DFT results

When TaWS₃Te [P3m1] is calculated with LDA (remark: doubtful), the electronic DOS in a window of about ±0.4 eV centered on the Fermi energy is 0.391 states/eV per atom.
When InGaAl₂S₆ [R3] is calculated with r2SCAN+D4, the bulk modulus is 99 GPa.
When BiSbSe3 [Pnma] is calculated with SevenNet-l3i5+D3(BJ) (machine-learned potential) (remark: doubtful: it relaxed to a cell whose proportions differ from the given one's by over 8%), the ΔEf is -0.34 eV/atom.
When the N_O defect (next to 2 Zr) in Ba₂HfZrO₆ [P4/mmm] (1 in 18) is calculated with LDA, the total spin magnetic moment of the cell is 1 Bohr magnetons and the largest atomic spin magnetic moment is 0.732 Bohr magnetons.
We ran PBE on Ba10InAl10Bi [Pmm2] and found that its electronic DOS in a window of about ±0.4 eV centered on the Fermi energy is 0.528 states/eV per atom.
Measurements on the (111) surface of Cu (Fm-3m) find a work function of 4.94 eV (fcc, (111) face, photoemission spectral width with He I). We ran PBEsol on the (111) surface of Cu [Fm-3m] (10.3 Å film) and found that its electron work function is 5.00 eV.
When a freestanding sheet of Mo₂S₃Se [P2₁/m] (1 layer) is calculated with optB88-vdW, the CBM effective mass is 0.53 m_e.
We ran PBEsol on the V_Zn⁰ defect (site 5 of 6) in Zn₆S₂Se₃Te [P3m1] (36-atom cell) and found that its average outward displacement of the defect's nearest neighbors is -0.243 Å and its maximum host-atom displacement is 0.290 Å.
When a (101) surface slab of zinc gallium sulfide (about 9 Å thick (on the ordered crystal's own axes), with O for the outermost S) is calculated with PBE, the electron affinity χ is 4.13 eV.
We ran optB88-vdW on the Sb_Se defect (site 3 of 3) in HfTiSSe₃ [P3m1] (1 in 12) and found that its electronic DOS in a window of about ±0.4 eV centered on the Fermi energy is 0.309 states/eV per atom.
We ran r2SCAN+D3(BJ) on a freestanding sheet of W₂Se₃S [Cm] (1 layer) and found that its calculated bandgap is 1.80 eV.
We ran RPBE+D3 on a beta-trisilicon tetranitride(0001) slab [P6₃/m] (4.3 Å film) and found that its ionization energy is 5.49 eV.
We ran LDA on a CoZnOS(11-20) slab [P3m1] (3.4 Å film) and found that its electron work function is 4.97 eV.
When a strontium dichloride(0 1 0) slab [Pnnm] (16.6 Å film) is calculated with r2SCAN+D3(BJ) (remark: doubtful: it includes the strain energy of another functional's geometry), the surface energy σ is 0.36 J/m^2.
We ran PBEsol on the (100) surface of MnFeCo [I4mm] (4.2 Å film) and found that its electronic DOS in a window of about ±0.2 eV centered on the Fermi energy is 1.346 states/eV per atom.
When the Nb_Pb⁰ defect in A15 Nb₃Pb (32-atom cell) is calculated with r2SCAN, the electronic DOS in a window of about ±0.4 eV centered on the Fermi energy is 0.923 states/eV per atom.